DFT-PBE predicts that cubic tungsten(VI) oxide has a cell volume per atom of 14.1 A^3/atom. Measurements on WO3 (P21/c) find a volume of 13.24 Å³/atom (diffraction).

PET-OMat-S (machine-learned potential) gives SiO2 [P6222] (-2% biaxial strain in the (0001) plane) a cell volume per atom of 13.8 A^3/atom. As measured, unstrained SiO2 (P6222) has a volume of 13.23 Å³/atom (diffraction).